First-principles data

ThRh3 in Pm-3m, cubic by rVV10 => E_form -0.69 eV/atom; vs lab value: formation enthalpy = -321.7 kJ/mol, or -0.8335 eV/atom (cubic, 298 K)
tetragonal spinel zinc manganese oxide by optB86b-vdW => E_form -1.77 eV/atom; vs lab value: formation enthalpy = -1337 kJ/mol (hetaerolite, 298.15 K)
AlB2-type zirconium boride by B3LYP => E_form -0.99 eV/atom; vs lab value: formation enthalpy = -326.6 kJ/mol (hexagonal, 298 K)
high-temperature Ru2Ge3 by revPBE+D3 => E_form -0.42 eV/atom
Rh2TiSn in I4/mmm, tetragonal by revPBE => E_form -0.70 eV/atom
CeRhAs in Pnma, orthorhombic by r2SCAN+D4 => E_form -1.25 eV/atom
Mo2BC (molybdenum boron carbide) in Cmcm, orthorhombic by HSE06 => E_form -0.28 eV/atom
ottemannite ditin trisulfide by PBE+D3 => E_form -0.48 eV/atom; vs lab value: formation enthalpy = -0.54639 eV/atom (298 K)
alpha-pentatantalum trisilicide in I4/mcm, tetragonal by r2SCAN+rVV10, corrected for spin-orbit coupling => E_form -0.69 eV/atom; vs lab value: formation enthalpy = -334.9 kJ/mol, or -0.4339 eV/atom
R-phase bismuth iron oxide by r2SCAN+rVV10 => E_form -1.54 eV/atom
SrCd2Sb2 in P-3m1, trigonal by HSE06+D3 => E_form -0.61 eV/atom
pyrochlore KOs2O6 by revPBE+D3 => E_form -1.10 eV/atom
fluorite-type lanthanum dihydride, on the r2SCAN structure by RPA => E_form -0.66 eV/atom; vs lab value: formation enthalpy = -201.3 kJ/mol, or -0.6954 eV/atom (cubic, 298 K)
fluorite CdF2 in Fm-3m, on the r2SCAN structure by RPA => E_form -2.37 eV/atom; vs lab value: formation enthalpy = -700.4 kJ/mol (298 K, fluorine bomb calorimetry)
Ba2GdInSe5 in Cmc2_1, orthorhombic by rVV10 => E_form -1.66 eV/atom
pyrite-type nickel disulphide by r2SCAN+rVV10 => E_form -0.46 eV/atom; vs lab value: formation enthalpy = -140 kJ/mol (298 K)
L21 Co2MnSi by MACE-MPA-0 (a learned potential that was trained on PBE), at its own relaxed structure and not DFT's => E_form -0.43 eV/atom; vs lab value: formation enthalpy = -169 kJ/mol (at 298 K, by direct synthesis calorimetry)
Ba2SmInTe5 in Cmc2_1, orthorhombic by LDA => E_form -1.32 eV/atom
rock-salt lanthanum monosulphide by MACE-MPA-0 (a learned potential that was trained on PBE), at its own relaxed structure and not DFT's => E_form -2.17 eV/atom; vs lab value: formation enthalpy = -455 kJ/mol (298 K, thermochemical tables)
C14 YOs2 by HSE06+D3 => E_form -0.29 eV/atom; vs lab value: formation enthalpy = -74.4 kJ/mol (powder, direct synthesis calorimetry at 1473 K)
EuGa2Se4 in Fddd, orthorhombic by rev-vdW-DF2 => E_form -1.03 eV/atom
Ba3ZnSb2O9 in P6_3/mmc, hexagonal by r2SCAN+rVV10, corrected for spin-orbit coupling => E_form -2.40 eV/atom
Cu3CdTi4O12 in Im-3, cubic by PBE => E_form -2.04 eV/atom
HgCl in I4/mmm by PBE => E_form -0.59 eV/atom; vs lab value: formation enthalpy = -265.4 kJ/mol for Hg2Cl2 (calomel, 298.15 K)
La2ZrS5 in Pnma, orthorhombic by r²SCAN => E_form -2.30 eV/atom
Rb2Zn3(SeO3)4 in P2_1/c, monoclinic by PBE => E_form -1.23 eV/atom
In2Te3 (indium sesquitelluride) in Imm2, orthorhombic by r2SCAN+rVV10 => E_form -0.41 eV/atom; vs lab value: In2Te3 (F-43m): formation enthalpy = -47 kcal/mol (298 K)
NaCl-type gadolinium monoarsenide by PBE => E_form -1.54 eV/atom; vs lab value: formation enthalpy = -74.4 kcal/mol, or -1.61 eV/atom (NaCl structure)
defect chalcopyrite mercury selenogallate in I-4, tetragonal by MS2 => E_form -0.50 eV/atom
Ag7PbP3S12 in P21/c by PBE (remark: it relaxed far from the starting structure) => E_form -0.23 eV/atom
xenotime yttrium(III) phosphate by RPBE => E_form -2.84 eV/atom
Ca2AlNbO6 in P2_1/c, monoclinic by HSEsol => E_form -3.21 eV/atom